{"formula": "K3Rh5Te10", "sg": "Cm", "case": "metal: K", "xc": "DFT-r2SCAN", "reduction limit against K [V]": 1.59, "capacity for K of the first step of reduction [mAh/g]": 28, "oxidation limit against K [V]": 1.59, "capacity for K of the first step of oxidation [mAh/g]": 42}
{"formula": "Sc₃TcC₄", "sg": "Immm, #71", "xc": "DFT-r2SCAN", "formation energy [eV per atom]": -0.57}
{"formula": "Pb₄GeTe₅", "sg": "R3̄m, #166", "xc": "r2SCAN+rVV10", "formation energy [eV per atom]": -0.38}
{"formula": "LiCrGe2O6", "sg": "C2/c", "xc": "DFT-r2SCAN", "density [g/cm³]": 4.48, "energy above competing phases [meV/atom]": 43, "cohesive energy [eV/atom]": 5.03}
{"formula": "ordered Ta₁.₅Nb₃.₅Si₂B", "sg": "Cm, #8", "xc": "DFT-PBE", "magnetic moment [μB per atom]": 0.00}
{"formula": "Er₃Au", "sg": "P4₂/n, #86", "xc": "DFT-r2SCAN", "remark": "4f moments left out; the magnetic order is undecided", "magnetic moment [μB per atom]": 0.09}
{"formula": "CrAs₂O₇", "sg": "P1̄, #2", "xc": "DFT-r2SCAN", "density [g/cm³]": 3.91, "energy above competing phases [meV/atom]": 18, "cohesive energy [eV/atom]": 4.40}
{"formula": "U₂Cr₂C₃", "sg": "C2/m, #12", "xc": "DFT-r2SCAN", "remark": "the magnetic order is undecided", "magnetic moment [μB per atom]": 0.00}
{"formula": "LiNdTiO₄", "sg": "P4/nmm, #129", "xc": "DFT-HSE06", "volume [Å³ per atom]": 11.9}
{"formula": "CoReO₄", "sg": "Cmmm, #65", "xc": "r2SCAN+U", "bulk modulus [GPa]": 180}
{"formula": "Ba2La2Ag3O8", "sg": "I4/mmm", "xc": "DFT-r2SCAN", "mass that the first step gives off as O2 [%]": 1.6}
{"formula": "BPO₄", "sg": "P1, #1", "xc": "DFT-HSE06", "calculated band gap [eV]": 9.29}
{"formula": "CaCo₄O₅", "sg": "P2₁, #4", "xc": "r2SCAN+U", "formation energy [eV per atom]": -1.61}
{"formula": "ZrIr2Be", "sg": "Fm-3m", "xc": "DFT-r2SCAN", "formation energy [eV per atom]": -0.70}
{"formula": "K₂MnI₄", "sg": "I4̄2m, #121", "xc": "r2SCAN+U", "density [g/cm³]": 2.55, "energy above competing phases [meV/atom]": 76}
{"formula": "DyNiC₂", "sg": "Amm2, #38", "xc": "DFT-PBE", "remark": "4f moments left out", "magnetic moment [μB per atom]": 0.00}
{"formula": "CuSO4", "sg": "Pnma", "xc": "r2SCANh", "formation energy [eV per atom]": -1.28, "experiment": "formation enthalpy -771.4 kJ/mol, or -1.333 eV/atom (orthorhombic)"}
{"formula": "Ti₂TaMo", "sg": "F4̄3m, #216", "xc": "r2SCAN+rVV10", "formation energy [eV per atom]": -0.04}
{"formula": "TeS₂", "sg": "P3̄m1, #164", "xc": "r2SCAN+rVV10", "volume [Å³ per atom]": 24.5}
{"formula": "LiCoVO₄", "sg": "Imma, #74", "case": "element: Co", "xc": "PBEsol+U+V", "mean U by linear response [eV]": 7.95, "mean V to the ligands by linear response [eV]": 1.01, "d share of the valence-band top by PBEsol+U+V [%]": 14}
{"formula": "RbBaHfTaO₆", "sg": "F4̄3m, #216", "xc": "DFT-r2SCAN", "magnetic moment [μB per atom]": 0.00}
{"formula": "Ti2GeO6", "sg": "C2", "xc": "DFT-HSE06", "calculated least direct gap [eV]": 4.83, "density [g/cm³]": 4.43}
{"formula": "Mn₂O₃", "sg": "C2/c, #15", "xc": "r2SCAN+U", "density [g/cm³]": 5.05, "energy above competing phases [meV/atom]": 42, "experiment": "Mn2O3 (phase not stated): density 5 g/cm³"}
{"formula": "zircon-type GdVO₄", "xc": "DFT-r2SCAN", "formation energy [eV per atom]": -3.25}
{"formula": "CuMn₇O₁₂", "sg": "P1, #1", "xc": "DFT-r2SCAN", "remark": "the magnetic order is undecided", "magnetic moment [μB per atom]": 0.00}
{"formula": "CaLa₂S₄", "sg": "Pbam, #55", "case": "start: r²SCAN", "xc": "GW (G0W0@r2SCAN)", "calculated band gap [eV]": 2.65, "experiment": "CaLa2S4 (Th3P4 type, I-43d): band gap 2.7 eV (powder)"}
{"formula": "Ca₂FeO₄", "sg": "P2₁/c, #14", "xc": "r2SCAN+U", "density [g/cm³]": 3.97, "energy above competing phases [meV/atom]": -2}
{"formula": "Li₆Mn₃O₂F₈", "sg": "P4̄m2, #115", "xc": "r2SCAN+U", "magnetic moment [μB per atom]": 0.00}
{"formula": "RbCuMnS2", "sg": "I-4m2", "xc": "r2SCAN linear response", "magnon bandwidth by linear response [meV]": 64, "Curie-Weiss temperature by linear response [K]": -542, "magnon speed by linear response [km/s]": 26.3}
{"formula": "VMoO5", "sg": "Cc", "xc": "DFT-r2SCAN", "volume [Å³ per atom]": 10.9, "experiment": "VMoO5 (P4/n): volume 13.30 Å³/atom (diffraction)"}
{"formula": "FrCaI₃", "sg": "Cmcm, #63", "xc": "r2SCAN+rVV10", "magnetic moment [μB per atom]": 0.00}
{"formula": "KCl3", "sg": "Pccm", "xc": "DFT-r2SCAN", "volume [Å³ per atom]": 31.4}